Within r²SCAN, SnZn3Te4 (P4/mmm) (at 2 GPa) is found to have a length of lattice vector a of 4.147 angstrom, a unit-cell edge length c of 11.55 angstrom, a ρ of 6.901 g/cm^3, an average nearest-neighbor distance of 2.816 angstrom, a shortest Zn–X distance (X in the first shell) of 2.773 angstrom and a longest center-to-vertex distance in the Zn coordination polyhedron of 2.994 angstrom.
γ-Si3N4 (Fd-3m) was studied in PBEsol, where its length of lattice vector a equals 7.744 angstrom, its ρ equals 4.013 g/cm^3, its average nearest-neighbor distance equals 1.806 angstrom and its shortest interatomic distance involving Si equals 1.776 angstrom. When Si3N4 (Fd-3m) is measured, a = 7.8 Å (γ, powder, X-ray diffraction) and the density is 4 g/cm³ (cubic spinel, X-ray density, X-ray diffraction).
Sn4Pt (#68) (-3% uniaxial strain along [001]) was studied in r²SCAN (remark: doubtful: the k-mesh, or the interpolation on it, may be too coarse), where its length of lattice vector a equals 6.498 angstrom and its unit-cell edge length c equals 6.264 angstrom. When Sn4Pt (orthorhombic Sn4Pt, Ccce) is measured, a = 6.418, b = 11.366, c = 6.384 Å (Ccce setting, diffraction refinement, on the paper's own axes).
BiBa2 (#139) (+1% biaxial strain in the (001) plane) was studied in PBE, where its length of lattice vector a equals 5.426 angstrom, its unit-cell edge length c equals 19.23 angstrom, its ρ equals 5.675 g/cm^3, its average nearest-neighbor distance equals 3.637 angstrom, its shortest Ba–X distance (X in the first shell) equals 3.585 angstrom and its longest center-to-vertex distance in the Ba coordination polyhedron equals 4.697 angstrom.
AuCoZr4 (#97) was studied in PBE, where its length of lattice vector a equals 6.672 angstrom, its unit-cell edge length c equals 5.342 angstrom, its ρ equals 8.669 g/cm^3, its average nearest-neighbor distance equals 2.785 angstrom, its shortest Au–X distance (X in the first shell) equals 2.671 angstrom and its longest center-to-vertex distance in the Au coordination polyhedron equals 2.841 angstrom.
Within PBEsol, ZrAl2PbO6 (#121) is found to have a length of lattice vector a of 5.222 angstrom, a unit-cell edge length c of 7.585 angstrom, a ρ of 7.201 g/cm^3 and an average nearest-neighbor distance of 1.997 angstrom.
Within PBE+D3(BJ), MoWSSe3 (#156) (+1% uniaxial strain along [11-20]) is found to have a length of lattice vector a of 3.250 angstrom, a unit-cell edge length c of 12.56 angstrom, a ρ of 7.882 g/cm^3, an average nearest-neighbor distance of 2.488 angstrom, a shortest S–X distance (X in the first shell) of 2.410 angstrom and a longest center-to-vertex distance in the S coordination polyhedron of 2.418 angstrom.
Within r²SCAN+D3(BJ), MoTaS2Te2 (#156) is found to have a length of lattice vector a of 3.426 angstrom, a unit-cell edge length c of 13.07 angstrom, a ρ of 7.447 g/cm^3 and an average nearest-neighbor distance of 2.549 angstrom.
Ge3BrI5 (#156) was studied in rVV10, where its length of lattice vector a equals 4.256 angstrom, its unit-cell edge length c equals 20.38 angstrom, its ρ equals 4.843 g/cm^3 and its average nearest-neighbor distance equals 3.015 angstrom.
2H graphite (C) (+0.5% biaxial strain in the (0001) plane) was studied in rev-vdW-DF2, where its length of lattice vector a equals 2.478 angstrom, its unit-cell edge length c equals 6.646 angstrom, its ρ equals 2.258 g/cm^3, its average nearest-neighbor distance equals 1.431 angstrom, its shortest C–X distance (X in the first shell) equals 1.431 angstrom and its longest center-to-vertex distance in the C coordination polyhedron equals 1.431 angstrom. In the lab, unstrained C (2H-graphite, P63/mmc) shows a = 2.47, c = 6.724 Å. In the lab, unstrained C (hexagonal diamond (lonsdaleite, 2H), P63/mmc) shows a density of 3.52 g/cm³ (theoretical density from lattice constants).
CrSr3O4F (#140) was studied in PBE+U, where its length of lattice vector a equals 6.807 angstrom and its unit-cell edge length c equals 11.86 angstrom.
AlIn (#166) was studied in PBE, where its length of lattice vector a equals 3.194 angstrom, its unit-cell edge length c equals 14.98 angstrom, its ρ equals 5.338 g/cm^3 and its average nearest-neighbor distance equals 3.104 angstrom.
A free-standing 2D crystal of SnSSe was studied in PBE, where its length of lattice vector a equals 3.782 angstrom, its average nearest-neighbor distance equals 2.656 angstrom and its out-of-plane distance between the outermost atoms equals 3.076 angstrom.
Within r²SCAN, Ir2Th (#227) is found to have a length of lattice vector a of 7.675 angstrom, a ρ of 18.11 g/cm^3 and an average nearest-neighbor distance of 2.870 angstrom. As measured, it has a = 7.664 Å (C15).
ZrHf3O8 (#38) was studied in PBEsol, where its length of lattice vector a equals 3.561 angstrom, its b-axis length equals 7.120 angstrom, its unit-cell edge length c equals 10.28 angstrom, its ρ equals 9.611 g/cm^3, its average nearest-neighbor distance equals 2.061 angstrom and its shortest Hf–X distance (X in the first shell) equals 2.056 angstrom.
InCuAg (#107) (-0.5% uniaxial strain along [001]) was studied in r²SCAN, where its length of lattice vector a equals 3.284 angstrom, its unit-cell edge length c equals 9.365 angstrom, its ρ equals 9.410 g/cm^3, its average nearest-neighbor distance equals 2.732 angstrom, its shortest In–X distance (X in the first shell) equals 2.774 angstrom and its longest center-to-vertex distance in the In coordination polyhedron equals 3.284 angstrom.
Within PBEsol, TiCuRbN2 (#115) (+1.5% uniaxial strain along [001]) is found to have a length of lattice vector a of 3.561 angstrom, a unit-cell edge length c of 6.516 angstrom, a ρ of 4.521 g/cm^3, an average nearest-neighbor distance of 2.194 angstrom, a shortest Cu–X distance (X in the first shell) of 2.012 angstrom and a longest center-to-vertex distance in the Cu coordination polyhedron of 2.012 angstrom.
Within r²SCAN, K2SbNbO6 (#6) is found to have a length of lattice vector a of 3.997 angstrom, a b-axis length of 7.930 angstrom, a unit-cell edge length c of 3.998 angstrom, a ρ of 5.095 g/cm^3, an average nearest-neighbor distance of 2.119 angstrom and a conventional unit-cell parameter β of 90.06 °.
AlGaO3 (#160) (-2% biaxial strain in the (0001) plane) was studied in PBEsol, where its length of lattice vector a equals 3.025 angstrom, its unit-cell edge length c equals 35.68 angstrom, its ρ equals 5.098 g/cm^3, its average nearest-neighbor distance equals 1.882 angstrom, its shortest O–X distance (X in the first shell) equals 1.747 angstrom and its longest center-to-vertex distance in the O coordination polyhedron equals 2.097 angstrom.
Within PBEsol, GeScInSe4 (I-4m2) (-3% uniaxial strain along [001]) is found to have a length of lattice vector a of 5.501 angstrom, a unit-cell edge length c of 10.61 angstrom, a ρ of 5.670 g/cm^3, an average nearest-neighbor distance of 2.644 angstrom, a shortest In–X distance (X in the first shell) of 2.697 angstrom and a longest center-to-vertex distance in the In coordination polyhedron of 2.750 angstrom.
Within PBEsol, CdAg3 (#194) (+1.5% uniaxial strain along [0001]) is found to have a length of lattice vector a of 5.781 angstrom, a unit-cell edge length c of 4.825 angstrom, a ρ of 10.37 g/cm^3, an average nearest-neighbor distance of 2.873 angstrom, a shortest Cd–X distance (X in the first shell) of 2.890 angstrom and a longest center-to-vertex distance in the Cd coordination polyhedron of 2.941 angstrom.
PbZnS2 (P-6m2) was studied in rev-vdW-DF2, where its length of lattice vector a equals 3.886 angstrom, its unit-cell edge length c equals 17.33 angstrom, its ρ equals 4.934 g/cm^3, its average nearest-neighbor distance equals 2.466 angstrom, its shortest Zn–X distance (X in the first shell) equals 2.245 angstrom and its longest center-to-vertex distance in the Zn coordination polyhedron equals 2.245 angstrom.
NiO (#166) was studied in PBEsol, where its length of lattice vector a equals 2.923 angstrom, its unit-cell edge length c equals 7.090 angstrom, its ρ equals 7.093 g/cm^3, its average nearest-neighbor distance equals 2.060 angstrom, its shortest Ni–X distance (X in the first shell) equals 2.060 angstrom and its longest center-to-vertex distance in the Ni coordination polyhedron equals 2.060 angstrom. In experiments on it, a = 4.18 Å (NaCl type, rhombohedrally distorted) and the density is 6.853 g/cm³ (trigonal, 300 K, X-ray density).
MnCaNaF6 (#15) was studied in PBE+U, where its length of lattice vector a equals 5.632 angstrom, its b-axis length equals 9.413 angstrom, its unit-cell edge length c equals 9.654 angstrom and its conventional unit-cell parameter β equals 91.60 °.
Within PBEsol, Bi2AlGa (#156) (-1.5% uniaxial strain along [0001]) is found to have a length of lattice vector a of 4.487 angstrom, a unit-cell edge length c of 7.252 angstrom, a ρ of 6.760 g/cm^3, an average nearest-neighbor distance of 2.733 angstrom, a shortest Ga–X distance (X in the first shell) of 2.728 angstrom and a longest center-to-vertex distance in the Ga coordination polyhedron of 2.739 angstrom.
MnTi2Ca2O8 (#12) was studied in PBEsol, where its length of lattice vector a equals 11.03 angstrom, its b-axis length equals 6.027 angstrom, its unit-cell edge length c equals 4.921 angstrom, its ρ equals 3.883 g/cm^3, its average nearest-neighbor distance equals 1.954 angstrom and its conventional unit-cell parameter β equals 110.2 °.
MoW7 (#12) (+0.5% biaxial strain in the (001) plane) was studied in PBE, where its length of lattice vector a equals 5.539 angstrom, its b-axis length equals 18.11 angstrom, its unit-cell edge length c equals 2.747 angstrom, its ρ equals 17.70 g/cm^3, its average nearest-neighbor distance equals 2.747 angstrom and its shortest Mo–X distance (X in the first shell) equals 2.747 angstrom.
Within r²SCAN, TiNb2MoN4 (P3m1) (-1% biaxial strain in the (11-20) plane) is found to have a length of lattice vector a of 2.891 angstrom, a unit-cell edge length c of 11.22 angstrom, a ρ of 7.821 g/cm^3, an average nearest-neighbor distance of 2.161 angstrom, a shortest Ti–X distance (X in the first shell) of 2.137 angstrom and a longest center-to-vertex distance in the Ti coordination polyhedron of 2.157 angstrom.
GeSi3 (R3m) (+1% biaxial strain in the (0001) plane) was studied in PBEsol, where its length of lattice vector a equals 3.927 angstrom, its unit-cell edge length c equals 18.95 angstrom, its ρ equals 3.087 g/cm^3, its average nearest-neighbor distance equals 2.375 angstrom, its shortest Si–X distance (X in the first shell) equals 2.353 angstrom and its longest center-to-vertex distance in the Si coordination polyhedron equals 2.411 angstrom.
Within PBE, Rb2FCl (#28) (-1.5% uniaxial strain along [100]) is found to have a length of lattice vector a of 6.206 angstrom, a b-axis length of 6.450 angstrom, a unit-cell edge length c of 6.554 angstrom, a ρ of 2.853 g/cm^3, an average nearest-neighbor distance of 2.843 angstrom and a shortest Cl–X distance (X in the first shell) of 3.124 angstrom.
NaK2Cl3 (#139) (-2% biaxial strain in the (001) plane) was studied in PBE, where its length of lattice vector a equals 4.294 angstrom, its unit-cell edge length c equals 18.46 angstrom, its ρ equals 2.025 g/cm^3, its average nearest-neighbor distance equals 2.982 angstrom, its shortest Na–X distance (X in the first shell) equals 2.926 angstrom and its longest center-to-vertex distance in the Na coordination polyhedron equals 3.036 angstrom.
A free-standing 2D crystal of Pt2STe was studied in LDA, where its length of lattice vector a equals 3.723 angstrom, its average nearest-neighbor distance equals 2.442 angstrom and its out-of-plane distance between the outermost atoms equals 3.864 angstrom.